cubic Cs2AgTlCl6: theory against experiment

Lattice constant a. Calculations give 10.61 Å with r2SCAN. Experiment gives 10.55 Å.

Band gap. Calculations give 0.00 eV with LDA, 0.83 eV with r2SCANh, 0.06 eV with r2SCAN, 0.67 eV with HSE06, 0.39 eV with GAM, 0.00 eV with PBEsol and 0.00 eV with r2SCAN+rVV10. In the lab it is 2.0 eV.